Calculated properties

Calculations on the (11-20) facet of Pb2SnS2Te [P3m1] (8.7 Å thick layer) with HSE03 yield an electron affinity of 3.38 eV. Calculations on O_Cl in Cs2ClBr [P4/mmm] (1 of 8 replaced) with GGA-PBEsol yield a net spin moment of the cell of 0.998 μB and a largest spin moment on one atom of 0.671 μB. With GGA-PBE, we obtain for paraelectric LiTaO3 a formation energy of -2.70 eV/atom. Experiment gives LiTaO3 (rhombohedral, R3c) a formation enthalpy of -1416 kJ/mol (powder, 298 K, oxide melt solution calorimetry with thermochemical cycle). With GGA-PBEsol, we obtain for the (001) facet of PtPdZn2 [Cmcm] (8.1 Å thick layer) (remark: doubtful) a density of states within about 0.2 eV of the Fermi level of 0.399 states/eV per atom. Calculations on Sc substituting for Zr in Zr2V3Fe [R-3m] (25% Sc) with GGA-PBEsol yield a density of states within about 0.4 eV of the Fermi level of 1.066 states/eV per atom. With PBE0@PBE, we obtain for Si2GeN4 [P21/m] a theoretical smallest direct gap of 6.301 eV. With GGA-PBE, we obtain for the (010) surface of SnSi5C2 [Cm] (7.1 Å film) a theoretical band gap of 0.00 eV. Calculations on a (001) slab of TiGe2 (around 11 Å in thickness) with r²SCAN yield a density of states within about 0.2 eV of the Fermi level of 0.647 states/eV per atom. With r²SCAN, we obtain for Hf2Ti2NbC3N2 [Imm2] a density of 9.161 g/cm³, a mean distance to the nearest neighbour of 2.206 Å, a lattice constant a of 3.146 Å, a lattice constant b of 4.482 Å, a lattice constant c of 15.67 Å and a mean distance from N to its 6 nearest neighbours of 2.233 Å. With GGA-PBEsol, we obtain for Fe_W (site 2 of 2) in NbW2Mo2C5 [P3m1] (1 of 8 replaced) a substitution energy of 1.50 eV. Calculations on rock-salt PbSe [Fm-3m] with optB88-vdW yield a shear modulus (Hill average) of 26.92 GPa, a Young's modulus (Hill average) of 67.42 GPa, an elastic constant C11 of 112.3 GPa, an elastic constant C12 of 11.82 GPa, an elastic constant C44 of 17.26 GPa and a Poisson's ratio (Hill average) of 0.252. Experiment gives it a shear modulus of 25.3 GPa (300 K, from measured sound speeds, ultrasonic pulse-echo), a Young's modulus of 64.8 GPa, a C11 of 124 GPa (cubic), a C12 of 19.3 GPa (rock salt, 298 K), a C44 of 16 GPa (cubic) and a Poisson's ratio of 0.291 (isotropic average of measured elastic constants). Calculations on S_N in MoN [P63/mmc] (1 of 16 replaced) with GGA-PBEsol yield a lattice constant a of 2.859 Å, a lattice constant c of 11.41 Å, a mean distance from the doped site to its 6 nearest neighbours of 2.293 Å and a change in volume per atom of 2.785 %. With GGA-PBEsol, we obtain for the (11-20) facet of SnGe2 [P3m1] (H-passivated thin film, t = 8.5 Å) an ionization potential of 4.45 eV. With SevenNet-0 (machine-learned potential), we obtain for the (100) facet of ZrTiO4 [Pmma] (3.9 Å thick layer) a surface energy of 0.59 J/m2. With SevenNet-l3i5 (machine-learned potential), we obtain for SnSi2Ge3 [Pmn21] an elastic Debye temperature of 292.0 K. Calculations on InSbTe3 [R3m] with rev-vdW-DF2 (remark: doubtful) yield a density of states within about 0.2 eV of the Fermi level of 0.185 states/eV per atom. Calculations on a sheet of 1T-PtSe2 [P-3m1] (2 layers) with r²SCAN+rVV10 yield an electron affinity of 4.71 eV. With LDA, we obtain for the (100) facet of NbSiAs [P4/nmm] (10.4 Å thick layer) a work function of 4.70 eV. Calculations on neutral Vac_N in wurtzite BN (supercell of 48 atoms) with mBJ yield a net spin moment of the cell of 1 μB and a largest spin moment on one atom of 0.433 μB. Calculations on C substituting for N (next to 1 Mo and 2 W) in WMo2AlN4 [P1] (1 in 12) with GGA-PBE yield a density of states within about 0.4 eV of the Fermi level of 0.418 states/eV per atom. Calculations on In substituting for Cd (next to 2 S and 2 Te) in Cd2Zn4S3Te3 [Cm] (1 in 6) with r²SCAN yield a theoretical widest gap near the Fermi level of 0.974 eV and a theoretical gap between filled and empty levels of 0.000 eV. With AM05, we obtain for Li2SiGeO5 [Cc] (remark: doubtful: it includes the strain energy of another functional's geometry) a formation energy of -2.21 eV/atom. Calculations on neutral Vac_Si (site 2 of 4) in SiGe [P3m1] (supercell of 32 atoms) with MS2 (remark: doubtful: the cell, or its vacuum, may be too small for this result) yield a theoretical widest gap near the Fermi level of 0.203 eV and a theoretical gap between filled and empty levels of 0.203 eV. In experiments on Si0.5Ge0.5 (alloy, amorphous), the optical gap is 1.45 eV (film, hydrogenated a-Si,Ge:H, about 50 at.% Ge, glow discharge, Tauc plot). With vdW-DF-cx, we obtain for O_N in a sheet of Y2BNBr2 (1 of 4 replaced) (remark: doubtful: it includes the strain energy of another functional's geometry) a substitution energy of -1.96 eV.